Computed values

At the DFT-HSE06 level, Zr2Si (I4/mcm) (+1.6% biaxial strain in the (001) plane, other dimensions held) shows a calculated bandgap energy of 0.0 eV. Experimentally, unstrained Zr2Si (tetragonal, I4/mcm) has a band gap of 0 eV (metallic, no gap). At the DFT-r2SCAN level, NaS (C2/m) shows an atomic volume of 21 Å^3/atom. As measured, NaS (R-3m) has a volume of 26.23 Å³/atom (diffraction). According to DFT-PBEsol, MgInAlTe₄ (I4̄) (ε_[100] = +2%, uniaxial) has a static relative permittivity of 11. At the SG4 level, Pd₅Al₇ (I4mm) shows a formation energy per atom of -0.6 eV/atom. According to r²SCAN+D3(BJ), LiTaO₂ (P6₃/mmc) has a static relative permittivity of 14. According to HSE12s, Cd₃MnSe₄ (R3m) (remark: not the ground state) has an incompressibility of 51 GPa. According to DFT-r2SCAN, CoNi₄Al₅ (P4/mmm) has a ρ_ph(300 K) in the ab plane of 7.491 μΩ cm, a c-axis resistivity due to electron-phonon scattering at 300 K of 8.146 μΩ cm, a total EPC strength λ of 0.244 and an electron mean free path at 300 K of 17.93 nm. At the DFT-r2SCAN level, Cs₂AgAuTiS₄ (C222) (pressure: 1.5 GPa) shows a d_max from Ag to its first coordination shell of 2.541 angstrom and a volumetric strain of -4.603 %. According to DFT-r2SCAN, NbAsP (P4/nmm) has a ρ_ph(300 K) in the ab plane of 39.33 μΩ cm, a c-axis resistivity due to electron-phonon scattering at 300 K of 76.85 μΩ cm, a total EPC strength λ of 0.845 and an electron mean free path at 300 K of 3.091 nm. According to DFT-PBEsol, PdAu₃ (I4/mmm) has an electrical resistivity at 300 K of 2 μΩ cm. At the DFT-r2SCAN level, GaIn₃As₄ (P3̄m1) shows a DOS near E_F (about ±0.2 eV) of 0.357 states/eV per atom. At the PET-MAD-S 1.6 (machine-learned potential) level, CsScGeBr3Cl3 (P1) shows a lowest zone-centre optic mode frequency (negative when imaginary) of 23.09 cm^-1. At the DFT-PBEsol level, AlB₃N₄ (P4̄3m) (ε_[111] = -3%, uniaxial) shows a calculated bandgap energy of 3.1 eV. At the DFT-r2SCAN level, 10H-ZnS (P63mc) (-2.4% biaxial strain in the (0001) plane, other dimensions held) (remark: without LO-TO splitting) shows a top zone-centre optical mode of 361 cm^-1. When unstrained ZnS (F-43m) is measured, the highest zone-centre phonon is 277 cm⁻¹ (Raman scattering at room temperature). At the MACE-MPA-0 (machine-learned potential) level, Ru3Al2Sn (P-3m1) shows a single-crystal elastic constant C44 of 113.0 GPa, a Poisson's ratio (Voigt–Reuss–Hill average) of 0.266, a longitudinal acoustic velocity (polycrystalline average) of 6.092 km/s, a S-wave velocity of the polycrystalline material of 3.440 km/s and an elastic Debye temperature θ_D of 465.2 K. At the PET-OMat-S (machine-learned potential) level, Ga₂Al₂BAs₅ (R3m) shows a lowest zone-centre optic mode frequency (negative when imaginary) of 44.65 cm^-1, a lattice thermal conductivity at 300 K, averaged over x, y and z of 13.42 W m-1 K-1, a lattice thermal conductivity κ_⊥ (normal to c) at 300 K of 14.78 W m-1 K-1, a c-axis lattice thermal conductivity at 300 K of 10.70 W m-1 K-1 and a mean phonon thermal conductivity κ_ph at 300 K, excluding phonon-isotope scattering of 13.54 W m-1 K-1. At the GW (G0W0@HSE06) level, La₂ZnNiO₆ (R3̄) (in the La₂ZnPtO₆ lattice) shows a calculated min. direct gap of 3.156 eV. According to DFT-r2SCAN, Ni₃Zn₃Ge (R3̄m) has a calculated bandgap energy of 0.0 eV. At the DFT-r2SCAN level, Tl₄GeSb₂Te (I4̄2m) shows an atomic volume of 36 Å^3/atom. According to WC, Ga₂TeSSe (Cc) (remark: doubtful: the cell and its end members may not have kept one structure) has a ΔE_mix vs. I41md Ga₂S₂Se and I41md Ga₂Te₂Se of -6.685 meV atom⁻¹. According to DFT-r2SCAN, BaSr3Hf4O12 (P4/mmm) (remark: doubtful: two programs disagree under PBEsol) has a formation energy per atom of -3.6 eV/atom. According to DFT-PBEsol, RbKO (P4₂/mmc) has an atomic volume of 23 Å^3/atom. According to DFT-r2SCAN, AgSnF6 (P-1) has a length of lattice vector c of 5.673 angstrom, a density of 4.829 g/cm³, a mean nearest-neighbour (NN) spacing of 1.991 angstrom, a shortest Sn–neighbor distance in the first coordination shell of 1.934 angstrom and a d_max from Sn to its first coordination shell of 2.002 angstrom. Measurements on AgSnF6 (P-1) find a = 5.204, b = 5.253, c = 5.632 Å (powder, on the paper's own axes). According to DFT-r2SCAN, TiRhCu₂Al₈ (P422) has an electrical resistivity at 300 K of 49 μΩ cm. According to vdW-DF-cx, Ga₅N₂P₃ (R3m) (remark: doubtful: it includes the strain energy of another functional's geometry) has a formation energy per atom of -0.3 eV/atom. At the GLLB-SC level, theta-Al₂O₃ shows a calculated bandgap energy of 8.1 eV. Measurements on it find a band gap of 7.4 eV (θ). According to DFT (LDA), PoSe₂ (P1̄) has an atomic volume of 27 Å^3/atom. At the HISS level, HfPt (Pmma) shows a DOS near E_F (about ±0.2 eV) of 0.387 states/eV per atom and a mean magnitude of the group velocity on the Fermi surface of 5.787 10⁵ m/s. According to DFT (LDA), Li₂BaCaSb₂ (P3̄m1) has a lowest zone-centre optic mode frequency (negative when imaginary) of 74.40 cm^-1. At the PET-OMAD-S (machine-learned potential) level, V₅Ru (Cmmm) ((100) in-plane biaxial strain of +1.5%) shows an atomic volume of 13 Å^3/atom. At the DFT-HSE06 level, B₇NP₆ (I4̄m2) (ε_[001] = -2.4%, uniaxial) shows an atomic volume of 11 Å^3/atom. According to DFT-PBEsol, BaPb₃O₄ (I4mm) (+1.5% [100] uniaxial strain, lateral dimensions fixed) (remark: without LO-TO splitting) has a top zone-centre optical mode of 444 cm^-1.